Computed values

Calculations on a two-dimensional crystal of Cr3Te4 with RPBE yield an E_vac − EF of 4.8 eV.
Calculations on NbMn2 (P63/mmc) (-1.5% uniaxial strain along [11-20]) with DFT (PBEsol) yield a D(E) averaged from about 0.4 eV below to about 0.4 eV above EF of 1.476 states/eV per atom, a degree of spin polarisation around EF of 0.33 % and a maximum spin magnetic moment on a single atom of 0.497 Bohr magnetons.
With GFN1-xTB (tight binding), we obtain for ordered Ga0.5Al0.5P (P-4m2) a mean atomic volume of 22 Å3/atom.
Calculations on Ge2SeTe (R-3m) with TASK (remark: doubtful: the gap is so narrow that the bands may be crossed or inverted) yield a calculated smallest valence-to-conduction band gap at the same k-point of 0.111 eV.
With DFT (PBE), we obtain for potassium niobium oxide (Pm-3m) (-2.25% biaxial strain in the (110) plane) (remark: without LO-TO splitting) a highest phonon wavenumber at q = 0 (without LO–TO splitting) of 525 1/cm. Measurements on unstrained KNbO3 (cubic, Pm-3m) find a highest zone-centre phonon of 826 cm⁻¹ (710 K, LO3 mode, IR reflectance).
With DFT (PBEsol), we obtain for β-silver aluminum oxide a first-shell Ag bond distance (max.) of 2.481 Å.
With DFT (PBEsol), we obtain for In2Ga2SeTe3 (Pmm2) (at 4.5 GPa) a D(E) averaged from about 0.2 eV below to about 0.2 eV above EF of 0.376 states/eV per atom.
Calculations on ordered Zr0.5Ti0.5Se2 (P-4m2) with PW91 (remark: doubtful: it includes the strain energy of another functional's geometry) yield an E_form of -0.9 eV atom⁻¹.
With DFT (PBE), we obtain for KCu4O3 (P4/mmm) (remark: doubtful: it includes the strain energy of another functional's geometry) an E_form of -0.3 eV atom⁻¹.
Calculations on L10 iron palladium (at 2.5 GPa) with r2SCAN meta-GGA (remark: without LO-TO splitting) yield a highest phonon wavenumber at q = 0 (without LO–TO splitting) of 256 1/cm.
With EAM (force field), we obtain for fluorite-type Al2Cu (+1% biaxial strain in the (111) plane, other dimensions held) a strain energy per atom of 4.212 meV/atom and an average in-plane stress (tensile positive) of 4.394 GPa.
With HSE06@PBE, we obtain for SiC (P3m1) (+3% uniaxial strain along [0001], other dimensions held) a calculated VBM–CBM gap of 2.6 eV. Experiment gives unstrained SiC (P63mc) a band gap of 3.33 eV (optical).
Calculations on ScGaAl6N8 (C2/m) (+1.5% biaxial strain in the (100) plane) with DFT (PBEsol) yield a lattice constant a of 9.160 Å, a b of 4.240 Å, a c-axis length of 8.353 Å, a density ρ of 4.469 g/cm^3, an average nearest-neighbor distance of 2.008 Å and a distance from gallium to the closest atom in its first coordination shell of 2.024 Å.
With PET-MAD-S 1.6 (machine-learned potential), we obtain for SnGeSi2O8 (Pmmm) (+3% biaxial strain in the (001) plane) a strain energy per atom of 35.22 meV/atom and an average in-plane stress (tensile positive) of 18.96 GPa.
Calculations on 1T-platinum ditelluride with DFT (PBEsol) yield a D(E) averaged from about 0.2 eV below to about 0.2 eV above EF of 0.430 states/eV per atom.
With PET-OMat-S (machine-learned potential), we obtain for Ru4Ge3C (R3) a lowest optical phonon frequency at Γ (imaginary shown as negative) of 98.49 1/cm.